PBEsol predicts that AlRuLa2O6 [I4/m] (ε_biax = +1.5% in the (001) plane) has an out-of-plane strain normal to (001) of -1.114 %. rigid-ion Morse (force field) gives hexagonal germanium oxide a lowest optical-branch frequency at the BZ center (negative for an imaginary mode) of 103.3 cm-1. PBE predicts that NiMnC2O6 [R-3] (constrained to the CoNiC2O6 lattice) has a max. atomic spin moment ms of 4.434 μ_B. PBEsol predicts that CoNaCs2F6 [R-3m] has a magnetic moment of 0.40 Bohr magnetons per atom. GFN1-xTB (tight binding) gives In4NPAs2 [Pm] (Pm order with 62% unlike pairs) an average volume per atom of 24.3 Å3/atom. PET-MAD-S 1.6 (machine-learned potential) gives CSi4 [Imma] an average volume per atom of 15.6 Å3/atom. PBEsol gives ordered Mg0.25Zn0.75O [Cm] (ε_biax = -1.2% in the (100) plane) a cell length a of 11.87 Å, a lattice constant b of 3.211 Å, a cell parameter along the c axis of 5.534 Å, a crystallographic density Dx of 5.062 g/cc, an average nearest-neighbor distance of 1.958 Å and a distance from zinc to the closest atom in its first coordination shell of 1.954 Å. In experiments on NbSn0.3333 (alloy, Pm-3n), the formation enthalpy is -21.59 kJ/mol, or -0.1678 eV/atom (298 K, Knudsen effusion mass spectrometry at high temperature). PBEsol predicts that cubic niobium stannide has an enthalpy of formation of -0.22 eV atom⁻¹. revPBE gives Co2Nb [Fd-3m] (ε_biax = -1% in the (111) plane) a density of states within about 0.2 eV of the Fermi energy of 1.530 states/eV per atom. PBEsol predicts that PdLi [P-6m2] (ε_biax = +1.5% in the (10-10) plane) has a lowest optical-branch frequency at the BZ center (negative for an imaginary mode) of 172.5 cm-1. r²SCAN gives CoRuMo2 [P3m1] a magnetic moment of 0.34 Bohr magnetons per atom. vdW-DF predicts that CoFeSi4 [R-3m] (-1.2% uniaxial deformation along [1-100]) has a density of states within about 0.2 eV of the Fermi energy of 0.645 states/eV per atom, a total energy per atom referenced to zero strain of 0.587 meV atom⁻¹ and a σ_uniaxial (tensile > 0) of -1.200 GPa. PBEsol gives ordered MgSn0.5Si0.5O3 [Cm] a Voigt–Reuss–Hill shear modulus of 45.28 GPa, an E_VRH of 117.3 GPa, a Hill-averaged Poisson ratio of 0.296, a speed of sound (longitudinal, polycrystalline) of 6.127 km/s and a vt (polycrystal) of 3.300 km/s. PBEsol predicts that TiSiC2 [P3m1] ((0001)-plane biaxial strain: +3%, cell clamped out of plane) has a theoretical band-gap energy of 0.79 eV. Measurements on MnS (F-43m) at ambient pressure find a volume of 21.95 Å³/atom (diffraction). PBE gives MnS [P63/mmc] (at 2 GPa) an average volume per atom of 12.9 Å3/atom. PET-MAD-S 1.6 (machine-learned potential) predicts that NiPdGeSi [Pmc21] (ε_biax = -1% in the (001) plane) has a total energy per atom referenced to zero strain of 1.581 meV atom⁻¹ and an average in-plane stress (σxx + σyy)/2 (tensile > 0) of -1.827 GPa. r²SCAN predicts that ordered Na0.5Li0.5YS2 [P-1] (C2/m site ordering) has a cell length a of 3.942 Å, a lattice constant b of 6.777 Å, a cell parameter along the c axis of 6.833 Å, a crystallographic density Dx of 3.244 g/cc and an average nearest-neighbor distance of 2.752 Å. PBEsol predicts that MgKP [P4/nmm] has an electron effective mass of 0.20 m₀. r²SCAN gives HfZrCN [Cm] (ε_biax = +1% in the (010) plane) a maximum first-shell Zr–neighbour separation r_max of 2.361 Å and an out-of-plane strain normal to (010) of -0.502 %. HSE06 predicts that Hf2YKO6 [Amm2] (constrained to the KLaHf2O6 lattice) has a theoretical band-gap energy of 5.61 eV. PBE gives ordered K0.5Li0.5HTe [Pm] (-0.8% uniaxial deformation along [001]) a cell length a of 4.808 Å, a lattice constant b of 5.232 Å, a cell parameter along the c axis of 7.114 Å, a crystallographic density Dx of 2.915 g/cc, an average nearest-neighbor distance of 2.026 Å and a distance from lithium to the closest atom in its first coordination shell of 2.341 Å. PBEsol predicts that LiBiSn2O6 [P4/mmm] (remark: doubtful: it includes the strain energy of another functional's geometry) has an enthalpy of formation of -1.46 eV atom⁻¹. PBE+U predicts that V3HgLi2O8 [P-1] has an enthalpy of formation of -2.02 eV atom⁻¹. PBEsol gives PtCo3 [Pm-3m] a magnetic moment of 1.39 Bohr magnetons per atom.